First-principles data

With r²SCAN, we obtain for BaRh2GaAs (I4mm) (+1% biaxial strain in the (100) plane) a lattice constant c of 12.22 Å, a density of 7.489 g/cm³, a mean distance to the nearest neighbour of 2.631 Å, a shortest distance from Rh to its first shell of neighbours of 2.416 Å, a longest distance from Rh to its first shell of neighbours of 2.466 Å and a strain normal to the (100) plane of -0.720 %.
Calculations on w-BAs (+1% (10-10) biaxial strain) with r²SCAN yield a lattice constant c of 5.634 Å, a density of 5.106 g/cm³, a mean distance to the nearest neighbour of 2.070 Å, a shortest distance from B to its first shell of neighbours of 2.070 Å, a longest distance from B to its first shell of neighbours of 2.106 Å and a strain normal to the (10-10) plane of -0.216 %. Experimentally, unstrained BAs (F-43m) has a density of 5.22 g/cm³.
With r²SCAN, we obtain for ScCo3B2 (P6/mmm) (+2% uniaxial strain along [11-20]) a lattice constant c of 2.881 Å, a density of 6.662 g/cm³, a mean distance to the nearest neighbour of 2.155 Å, a shortest distance from Co to its first shell of neighbours of 2.020 Å, a longest distance from Co to its first shell of neighbours of 2.028 Å and a mean transverse strain of -0.551 %. In the lab, unstrained ScCo3B2 (P6/mmm) shows c = 2.977 Å (298 K).
Calculations on CdSiF6 (R-3) (+1% biaxial strain in the (10-10) plane) with HSE06 yield a lattice constant c of 13.71 Å, a density of 3.879 g/cm³, a mean distance to the nearest neighbour of 1.760 Å, a shortest distance from F to its first shell of neighbours of 1.691 Å, a longest distance from F to its first shell of neighbours of 1.692 Å and a strain normal to the (10-10) plane of -0.502 %.
Calculations on Bi5In2Ga3 (I-4m2, No. 119) (+2.4% (100) biaxial strain) with r²SCAN yield a lattice constant c of 33.40 Å, a density of 6.910 g/cm³, a mean distance to the nearest neighbour of 2.819 Å, a shortest distance from Ga to its first shell of neighbours of 2.784 Å, a longest distance from Ga to its first shell of neighbours of 2.821 Å and a strain normal to the (100) plane of -1.748 %.
Calculations on NiAs-type PdTe (uniaxial strain ∥ [1-100]: +1.2%) with r²SCAN yield a lattice constant c of 5.724 Å, a density of 8.921 g/cm³, a mean distance to the nearest neighbour of 2.802 Å, a shortest distance from Pd to its first shell of neighbours of 2.802 Å, a longest distance from Pd to its first shell of neighbours of 2.862 Å and a mean transverse strain of -0.496 %. Measurements on unstrained PdTe (hexagonal NiAs-type, P63/mmc) find a = 4.153, c = 5.673 Å (300 K, powder XRD). Measurements on unstrained PdTe (kotulskite, nickeline type, P63/mmc) find a density of 9.18 g/cm³.
Calculations on γ-MoC (P-6m2) (+1% biaxial strain in the (10-10) plane) with r²SCAN yield a lattice constant c of 2.846 Å, a density of 8.549 g/cm³, a mean distance to the nearest neighbour of 2.199 Å, a shortest distance from Mo to its first shell of neighbours of 2.199 Å, a longest distance from Mo to its first shell of neighbours of 2.208 Å and a strain normal to the (10-10) plane of -0.599 %. In the lab, unstrained MoC (WC type, P-6m2) shows a density of 8.774 g/cm³ (298 K, theoretical, from lattice constants). In the lab, unstrained MoC (simple hexagonal, P-6m2) shows a = 2.9, c = 2.81 Å.
With HSE06, we obtain for Ga2MoWO8F2 (P-4m2) (-1.6% uniaxial strain along [100]) a lattice constant c of 4.111 Å, a density of 5.239 g/cm³, a mean distance to the nearest neighbour of 1.794 Å, a shortest distance from F to its first shell of neighbours of 1.895 Å, a longest distance from F to its first shell of neighbours of 2.216 Å and a mean transverse strain of 0.992 %.
With r²SCAN, we obtain for InCu (P63/mmc, No. 194) (uniaxial strain ∥ [1-100]: +1.5%) (remark: doubtful: the k-mesh, or the interpolation on it, may be too coarse) a lattice constant c of 4.918 Å and a shortest distance from Cu to its first shell of neighbours of 2.459 Å.
With r²SCAN, we obtain for AuCu2SbSe4 (I-42m, No. 121) (remark: doubtful: two programs disagree under PBEsol) a lattice constant c of 11.38 Å.
Calculations on SrRbCsTe2O8 (R3m, No. 160) with r²SCAN (remark: doubtful: two programs disagree under PBEsol) yield a lattice constant c of 22.77 Å.
Calculations on Ag2BaBr8 (I422, No. 97) with PBEsol (remark: doubtful) yield a lattice constant c of 11.86 Å.
With HSE06+D3, we obtain for NiO2 (P63mc, No. 186) (remark: doubtful: two programs disagree under rVV10) a lattice constant c of 9.134 Å.
Calculations on Au3Cu (I4/mmm) (+2.4% biaxial strain in the (100) plane) with r²SCAN yield a lattice constant c of 8.260 Å, a density of 16.77 g/cm³, a mean distance to the nearest neighbour of 2.778 Å, a shortest distance from Au to its first shell of neighbours of 2.770 Å, a longest distance from Au to its first shell of neighbours of 2.954 Å and a strain normal to the (100) plane of -4.359 %.
Calculations on MgTe (R-3m) (-1% uniaxial strain along [11-20]) with r2SCAN+D3(BJ) yield a lattice constant c of 21.34 Å, a density of 3.858 g/cm³, a mean distance to the nearest neighbour of 2.774 Å, a shortest distance from Mg to its first shell of neighbours of 2.774 Å, a longest distance from Mg to its first shell of neighbours of 2.883 Å and a mean transverse strain of 0.343 %. Experimentally, unstrained MgTe (hexagonal, P63mc) has a density of 3.86 g/cm³.
With r²SCAN, we obtain for In4BiSb2Se (I-42m) (+2% biaxial strain in the (100) plane) a lattice constant c of 13.43 Å, a density of 5.651 g/cm³, a mean distance to the nearest neighbour of 2.836 Å, a shortest distance from Se to its first shell of neighbours of 2.802 Å, a longest distance from Se to its first shell of neighbours of 2.802 Å and a strain normal to the (100) plane of -2.581 %.
Calculations on Ga2SiSe (I-42d, No. 122) (-1% (100) biaxial strain) with r²SCAN yield a lattice constant c of 11.37 Å, a density of 4.468 g/cm³, a mean distance to the nearest neighbour of 2.419 Å, a shortest distance from Si to its first shell of neighbours of 2.376 Å, a longest distance from Si to its first shell of neighbours of 2.378 Å and a strain normal to the (100) plane of 0.946 %.
With r²SCAN, we obtain for TiSi2C3 (P3m1, No. 156) (+0.5% (10-10) biaxial strain) a lattice constant c of 7.907 Å, a density of 3.422 g/cm³, a mean distance to the nearest neighbour of 1.916 Å, a shortest distance from Ti to its first shell of neighbours of 1.989 Å, a longest distance from Ti to its first shell of neighbours of 2.092 Å and a strain normal to the (10-10) plane of -0.239 %.
Calculations on wurtzite BeO (-2% (10-10) biaxial strain) with r²SCAN yield a lattice constant c of 4.282 Å, a density of 3.127 g/cm³, a mean distance to the nearest neighbour of 1.625 Å, a shortest distance from Be to its first shell of neighbours of 1.625 Å, a longest distance from Be to its first shell of neighbours of 1.639 Å and a strain normal to the (10-10) plane of 0.967 %. In experiments on unstrained BeO (P63mc), the density is 3.03 g/cm³ (293 K). In experiments on unstrained BeO (wurtzite, P63mc), a = 2.698, c = 4.376 Å.
Calculations on Ba2MnZn2As2O2 (I4/mmm) with r²SCAN (remark: doubtful: two programs disagree under PBEsol) yield a lattice constant c of 19.49 Å. Experimentally, it has a = 4.243, c = 19.509 Å (295 K, powder neutron diffraction).
With r²SCAN, we obtain for AuLiBa2As2 (P-6m2, No. 187) (-1% (10-10) biaxial strain) a lattice constant c of 8.918 Å, a density of 6.442 g/cm³, a mean distance to the nearest neighbour of 2.905 Å, a shortest distance from As to its first shell of neighbours of 2.632 Å, a longest distance from As to its first shell of neighbours of 2.669 Å and a strain normal to the (10-10) plane of 0.568 %.
With r2SCAN+rVV10, we obtain for GeSH2 (Cm, No. 8) (remark: doubtful: two programs disagree under rev-vdW-DF2) a lattice constant c of 7.668 Å.
With PBEsol, we obtain for CaInCrF6 (P312) (remark: doubtful) a lattice constant c of 5.639 Å.
Calculations on Mg3Au2In (P4/mmm) with r²SCAN (remark: doubtful: two programs disagree under PBEsol) yield a lattice constant c of 10.97 Å.